InMn2B2 (space group Cmmm); GGA-PBE; calculated band-gap energy 0.00 eV
Sc2TaNbRu4Si4 (space group Pm); r²SCAN; calculated band-gap energy 0.00 eV
ordered Mg0.5Cd0.5Cl2 (space group C2/m), nanosheet, 2 monolayers; HSE; calculated band-gap energy 5.56 eV
Li4SiO4 (lithium orthosilicate) (space group Cmcm); HSE; calculated band-gap energy 7.30 eV
PdIrSi2 (space group Pmn21), (100) surface plane, 5.2 Å thick film; GGA-PBE; calculated band-gap energy 0.00 eV
ordered Li2Ge0.5Si0.5S3 (space group Cm), (010) surface plane, 17.7 Å thick film; GGA-PBEsol; calculated band-gap energy 2.31 eV
Mo2S3Se (space group Pm), sheet, 2 layers; HSE06@PBE; calculated band-gap energy 1.73 eV; vs measured: Mo2S3Se (alloy, P63/mmc): optical gap 1.79 eV (1 layer, photoluminescence)
GeSc2SeTe3 (space group Imm2); HSE; calculated band-gap energy 0.97 eV
BiSbI5Br, nanosheet; HSE; calculated band-gap energy 2.95 eV
CdI2-type magnesium bromide (space group P-3m1), nanosheet, 2 monolayers; DFT-LDA; calculated band-gap energy 4.40 eV; vs measured: bulk MgBr2 (P-3m1): band gap 8.2 eV
GaBNSb (space group R3m), (11-20) surface, 3.5 Å film; GGA-PBEsol; calculated band-gap energy 1.37 eV
BPS2O2 (space group C2); r²SCAN; calculated band-gap energy 3.11 eV
BiBaO2Cl (space group Cmcm), (100) surface plane, 8.7 Å thick film; DFT-LDA; calculated band-gap energy 1.66 eV; vs measured: bulk BiBaO2Cl (Cmcm): band gap 3.71 eV (powder, UV-vis diffuse reflectance)
ordered Hf0.5Zr0.5Se2 (space group C2/m); DFT-LDA (remark: doubtful: the gap is so narrow that the bands may be crossed or inverted); calculated band-gap energy 0.02 eV
diamond (carbon), (111) surface plane, H-terminated 12.4 Å slab; GGA-PBEsol (remark: doubtful); calculated band-gap energy 4.42 eV; vs measured: bulk C (diamond, Fd-3m): band gap 5.5 eV
PdSn4 (space group Ccce), (110) surface, 8.4 Å film; r²SCAN; calculated band-gap energy 0.00 eV
RhPtAl2 (space group P4/mmm), (110) surface, 11.0 Å film; r²SCAN; calculated band-gap energy 0.00 eV
ordered MgS0.5Se0.5 (space group R3m), (11-20) surface plane, 10.1 Å thick film; HSE06@PBE; calculated band-gap energy 3.94 eV
GaCsS2-mC16, (001) surface plane, 16.6 Å thick film; r²SCAN; calculated band-gap energy 3.10 eV
CaAs3 (space group C2/m); DFT-LDA; calculated band-gap energy 0.00 eV; vs measured: CaAs3 (P-1): band gap 0.17 eV (roughly, at an unstated temperature, by magneto-infrared spectroscopy, on a single crystal)
ordered AlP0.5Sb0.5 (space group P3m1), (11-20) surface plane, 10.2 Å thick film; HSE06@PBE; calculated band-gap energy 1.56 eV
Mg5Li (space group P-62m); GGA-PBE; calculated band-gap energy 0.00 eV
CrSeTe (space group P3m1); GGA-PBEsol; calculated band-gap energy 0.00 eV
AlInO3 (space group P63/mmc), (10-10) surface plane, 11.3 Å thick film; HSE06@PBE; calculated band-gap energy 2.96 eV